Computed values

We ran PBEsol with spin–orbit coupling on NiAs-type ScTe and found that its root mean square electron velocity on the Fermi surface is 0.35 ×10⁶ m/s, its ω_log is 13 meV, its Allen–Dynes root-mean-square phonon frequency ω2 is 17 meV, its λ⟨(ħω)²⟩ is 110 meV², its median phonon energy weighted by α²F(ω)/ω is 13 meV and its ħω_max is 29 meV.

We ran r2SCAN with spin–orbit coupling on Pd(SO4)2 (space group #12) (remark: The undoped crystal's own electrons and holes change the coefficient by 10 μV/K or more up to 10¹⁸ per cm³ at 900 K, and the second set's often at heavier doping and lower temperature too. Those values hang on the gap, and on giving electrons and holes the same relaxation time. r2SCAN usually makes a gap too narrow. HSE06 gives these bands a gap of 2.83 eV; The holes are so heavy that they may hop rather than move in bands, which the calculation assumes) and found that its ratio of electrical conductivity to relaxation time at 900 K without doping is 0.00053 ×10¹⁸ per Ω m s.

We ran r2SCAN on 2H-YCuO2 and found that its linear strain along a (%) per 1% increase in volume is 0.42 and its percent expansion of the c axis for 1% volume expansion is 0.16.

We ran r2SCAN with spin–orbit coupling on hole carriers in CaCuN (space group #131) (remark: The undoped crystal's own electrons and holes change the coefficient by 10 μV/K or more up to 10¹⁹ per cm³ at 600 K and up to 10²⁰ at 900 K, and the second set's often at heavier doping and lower temperature too. Those values, of which some even have their sign reversed, hang on the gap, and on giving electrons and holes the same relaxation time. r2SCAN usually makes a gap too narrow. HSE06 gives these bands a gap of 1.36 eV) and found that its thermopower S with 1e+18 carriers/cm³ at 300 K is 756 μV/K, its thermopower S with 1e+19 carriers/cm³ at 300 K is 558 μV/K, its thermopower S with 1e+20 carriers/cm³ at 300 K is 360 μV/K and its thermopower S with 1e+21 carriers/cm³ at 300 K is 171 μV/K.

We ran HSE06 on Cs2CO3 (space group #14) and found that its electronic contribution to the dielectric constant is 2.47, its index of refraction is 1.57, its birefringence δ is 0.068, its reflectance R (hν < Eg) is 0.050 and its electronic dipole polarizability is 9.99 Å³ per formula unit.

When Ba3Ga10GeO20 (space group #12) is calculated with r2SCAN, the frequency of the strongest IR mode is 443 cm^-1, the integrated molar absorption coefficient of the strongest IR band is 3117 km/mol, the total infrared intensity is 20561 km/mol and the frequency of the highest polar LO mode is 850 cm^-1.

We ran r2SCAN with spin–orbit coupling on hole carriers in MgAl2O4 spinel and found that its thermopower S with 1e+18 carriers/cm³ at 900 K is 899 μV/K, its thermopower S with 1e+19 carriers/cm³ at 900 K is 701 μV/K, its thermopower S with 1e+20 carriers/cm³ at 900 K is 502 μV/K and its thermopower S with 1e+21 carriers/cm³ at 900 K is 303 μV/K.

We ran r2SCAN on Gd3FeAlS7 (space group #173) and found that its averaged Gd self-IFC is 113 N/m, its averaged Fe self-IFC is 69 N/m, its averaged Al self-IFC is 219 N/m and its averaged S self-IFC is 121 N/m.

When MgMnTe2 (space group #115) is calculated with r2SCAN+rVV10 and PBEsol+U, the low-frequency dielectric constant is 8.3.

Experimentally, MnPS3 (C2/m) has a thermal conductivity of 6.3 W/(m K) (single crystal, in the basal plane, 300 K, time-resolved magneto-optical Kerr effect). We ran r2SCAN+rVV10 on MnPS3 (space group P-31m) (at 300 K) and found that its lattice thermal conductivity κL is 4.9 W/mK, its phonon thermal conductivity of the isotopically pure crystal is 4.9 W/mK, its lattice thermal conductivity including grain-boundary scattering (100 nm grains) is 3.1 W/mK, its lattice thermal diffusivity is 2.8 mm²/s, its isochoric volumetric heat capacity is 1.74 MJ/(m³ K) and its specific-heat-weighted anharmonic phonon linewidth in percent of frequency is 1.9.

We ran r2SCAN+rVV10 and r2SCAN on HgZnSe2 (space group #122) (remark: signs depend on the cell's orientation) and found that its piezoelectric coefficient d14 is 9.6 pC/N and its piezoelectric coefficient d36 is 9.6 pC/N.

We ran r2SCAN on K2SrZn2O4 (space group #12) (at 300 K) and found that its median heat-carrier MFP is 19 nm, its median vg (heat carriers) is 2.7 km s⁻¹ and its median τ of heat-carrying phonons is 6.8 ps.